Eu2AuGe3 (Fmmm): calculated and measured properties

Volume: calculated: DFT (r2SCAN) 23.55 Å³/atom | lab: 23.89 Å³/atom (293 K, diffraction)